radium magnesium calcium selenide Ra2MgCaSe4 (space group P2/m)
functional: hybrid DFT (HSE06)
calculated minimum direct band gap: 2.593 eV

scandium indium aluminum nitride ScInAl2N4 (space group R-3m)
functional: hybrid DFT (HSE06)
calculated minimum direct band gap: 3.618 eV

lithium tantalum osmium germanide LiTaOsGe (space group F-43m)
functional: PBE0
calculated minimum direct band gap: 2.827 eV

Ga4NP3 (space group Amm2)
functional: HSE12
calculated minimum direct band gap: 0.221 eV

AlAuSSe (space group I212121)
functional: DD-r2SCANH
calculated minimum direct band gap: 2.414 eV

kesterite Ag2SnTe4Zn, biaxial ε_∥ = +2.25%, (001) plane
functional: hybrid DFT (HSE06)
calculated minimum direct band gap: 0.846 eV
energy relative to the unstrained structure: 3.730 meV/atom
average in-plane stress (tensile positive): 0.931 GPa

AsNa2PRb4 (space group P-6m2)
functional: hybrid DFT (HSE06)
calculated minimum direct band gap: 0.708 eV

ordered Mg0.75Zn0.25Se (space group I-42m)
functional: DFT-PBEsol
calculated minimum direct band gap: 2.167 eV

rubidium silver hydride Rb4AgH5 (space group R-3m)
functional: GW (G₀W₀@r2SCAN)
calculated minimum direct band gap: 3.029 eV

KLaO2 (space group P63/mmc)
functional: hybrid DFT (HSE06)
calculated minimum direct band gap: 5.304 eV

ZnO (zinc(II) oxide) (space group P42/mnm)
functional: HISS+SOC
calculated minimum direct band gap: 3.405 eV
expt.: ZnO (P63mc): band gap 3.37 eV (300 K)

Cd2Se3TeZn2 (space group Pm)
functional: hybrid DFT (HSE06)
calculated minimum direct band gap: 1.123 eV

Ge2LaNbO8 (space group I-4)
functional: CAM-B3LYP
calculated minimum direct band gap: 7.554 eV
Hill shear modulus: 63.33 GPa
Hill Young's modulus E_H: 171.6 GPa
elastic tensor component C11: 343.5 GPa
elastic tensor component C12: 180.7 GPa
elastic tensor component C13: 135.6 GPa

Ca3Bi2 (tricalcium dibismuthide) (space group R-3)
functional: HISS+SOC
remark: doubtful: the gap is so narrow that the bands may be crossed or inverted
calculated minimum direct band gap: 0.113 eV

CaGeO3 (calcium metagermanate) (space group Cmcm)
functional: hybrid DFT (HSE06)
calculated minimum direct band gap: 4.567 eV

AgAuO2 (space group Cmcm), on the lattice of NaAuO2
functional: hybrid DFT (HSE06)
calculated minimum direct band gap: 2.309 eV

CaAl2O4 (calcium monoaluminate) (space group P21/m), biaxial ε_∥ = +1.6%, (001) plane
functional: hybrid DFT (HSE06)
calculated minimum direct band gap: 6.905 eV
energy relative to the unstrained structure: 6.570 meV/atom
average in-plane stress (tensile positive): 6.229 GPa

ordered Sc0.75Al0.25N (space group Pm-3m), -2.25% strain along [001], no Poisson relaxation
functional: DFT-PBEsol
remark: doubtful: the gap is so narrow that the bands may be crossed or inverted
calculated minimum direct band gap: 0.144 eV

Al3As7B2Ga2 (space group R3m)
functional: hybrid DFT (HSE06)
calculated minimum direct band gap: 0.994 eV

cesium lithium zinc oxide CsLiZnO2 (space group I-4m2)
functional: hybrid DFT (HSE06)
calculated minimum direct band gap: 4.189 eV

Au2HgS3SeSi (space group Cm)
functional: B1WC
calculated minimum direct band gap: 1.444 eV

indium gallium aluminum nitride In2GaAlN4 (space group P-42m), biaxial ε_∥ = -1%, (001) plane
functional: hybrid DFT (HSE06)
calculated minimum direct band gap: 1.909 eV

MgCd3Se3Te (space group P3m1)
functional: hybrid DFT (HSE06)
calculated minimum direct band gap: 1.151 eV
harmonic average of the effective mass of holes over crystal directions: 0.337 m_e

Al3As5B2 (space group I-4m2)
functional: DFT (LDA)
calculated minimum direct band gap: 0.484 eV

Cd5ZnSeS3Te2 (space group Cm), -3% biaxial strain in the (010) plane
functional: DFT (LDA)
calculated minimum direct band gap: 0.432 eV

Cd3Se2Te (space group P3m1), biaxial ε_∥ = +1.5%, (0001) plane
functional: hybrid DFT (HSE06)
calculated minimum direct band gap: 1.019 eV
energy relative to the unstrained structure: 3.376 meV/atom
average in-plane stress (tensile positive): 1.146 GPa

ordered W0.75Mo0.25Se2 (space group P-6m2), lattice fixed to that of W3MoS8
functional: r2SCAN+rVV10
calculated minimum direct band gap: 1.677 eV

Cu2Se2SiTe2Zn (space group Fmm2), +2% strain along [001], no Poisson relaxation
functional: HISS
calculated minimum direct band gap: 1.371 eV
energy relative to the unstrained structure: 2.512 meV/atom
uniaxial stress (tension positive): 1.665 GPa

GaGe2Sb (space group I-42d), at 6 GPa
functional: DFT-PBEsol
remark: doubtful: the gap is so narrow that the bands may be crossed or inverted
calculated minimum direct band gap: 0.193 eV

HI2K (space group I4/mcm), biaxial ε_∥ = +1.5%, (001) plane
functional: WC
calculated minimum direct band gap: 3.719 eV

ZrSe2 (space group I-42d)
functional: HSE06@PBE
calculated minimum direct band gap: 2.794 eV
expt.: ZrSe2 (P-3m1): smallest direct gap 1.61 eV

GeHf2S4Se2 (space group Cm)
functional: DD-r2SCANH+SOC
calculated minimum direct band gap: 1.396 eV